Calculated properties

* Fe7Co2 (space group P-3m1), +1% biaxial strain parallel to (0001): optPBE-vdW density of states within about 0.2 eV of the Fermi level 0.536 states/eV per atom, spin polarisation near the Fermi level -10.70 %, largest spin moment on one atom 2.614 μB, energy relative to the unstrained cell 2.498 meV/atom, mean in-plane stress, positive in tension 3.646 GPa
* SrTi2HfO6 (space group P4/mmm), under 4 GPa pressure: DFT (r2SCAN) density of states within about 0.2 eV of the Fermi level 0.457 states/eV per atom
* KPrS2 (space group R-3m), -1.6% biaxial strain parallel to (0001): DFT (PBEsol) (remark: doubtful: the cells may be in different spin or electronic states, so their differences needn't come from the stated change) density of states within about 0.2 eV of the Fermi level 1.670 states/eV per atom, mean Fermi velocity 0.525 10⁵ m/s, energy relative to the unstrained cell -1.063 meV/atom, mean in-plane stress, positive in tension -1.522 GPa
* WB (space group I4_1/amd), lattice fixed to that of MnB: DFT (PBEsol) density of states within about 0.2 eV of the Fermi level 0.218 states/eV per atom, shear modulus (Hill average) 441.4 GPa, Young's modulus (Hill average) 1138 GPa, elastic constant C11 1251 GPa, elastic constant C12 701.6 GPa, elastic constant C13 652.4 GPa; vs experimental value: unstrained WB (β, orthorhombic Bf CrB-type, Cmcm): Young's modulus 608 GPa
* PuOs2Ge2 (space group I4/mmm): mBEEF density of states within about 0.2 eV of the Fermi level 1.385 states/eV per atom, spin polarisation near the Fermi level 59.17 %, largest spin moment on one atom 5.268 μB
* rock salt NpP: WC density of states within about 0.2 eV of the Fermi level 3.228 states/eV per atom, mean Fermi velocity 0.944 10⁵ m/s, spin polarisation near the Fermi level 87.00 %, largest spin moment on one atom 3.218 μB; vs experimental value: ordered moment 1.8 μB (NaCl type, for Np, smaller of two moments in 3+3- structure)
* W (space group Pm-3n): hybrid DFT (HSE06) density of states within about 0.2 eV of the Fermi level 0.169 states/eV per atom
* Au3AgIn3Sb2 (space group I-4m2), (110) plane strained biaxially by -3%, remaining dimensions unchanged: hybrid DFT (HSE06) density of states within about 0.2 eV of the Fermi level 0.224 states/eV per atom, energy relative to the unstrained cell 22.89 meV/atom, mean in-plane stress, positive in tension -5.541 GPa
* Rh5Ni (space group Cmmm): DFT (r2SCAN) density of states within about 0.2 eV of the Fermi level 1.655 states/eV per atom, shear modulus (Hill average) 136.0 GPa, Young's modulus (Hill average) 349.4 GPa, Poisson's ratio (Hill average) 0.285, longitudinal speed of sound in a polycrystal 6.144 km/s, transverse speed of sound in a polycrystal 3.371 km/s
* LaYNi4Ga2 (space group P-6m2), (0001) plane strained biaxially by +3.6%, remaining dimensions unchanged: TPSS density of states within about 0.2 eV of the Fermi level 0.697 states/eV per atom
* Mo5Cr (space group C2/m), +1% [010] uniaxial strain, lateral dimensions fixed: DFT (PBEsol) density of states within about 0.2 eV of the Fermi level 0.660 states/eV per atom, energy relative to the unstrained cell 2.107 meV/atom, uniaxial stress, positive in tension 4.742 GPa
* L10 FePt (space group P4/mmm): DFT (LDA) density of states within about 0.2 eV of the Fermi level 0.738 states/eV per atom, mean Fermi velocity 4.552 10⁵ m/s, spin polarisation near the Fermi level -13.65 %, largest spin moment on one atom 2.641 μB, magnetocrystalline anisotropy (positive for an easy axis) 1.715 meV/atom, magnetocrystalline anisotropy per volume (positive for an easy axis) 21.16 MJ/m³; vs experimental value: ordered moment 2.8 μB (for Fe, by neutron diffraction, on a bulk sample); FePt (L1_0, P4/mmm): magnetic anisotropy constant 7 MJ/m³ (K1)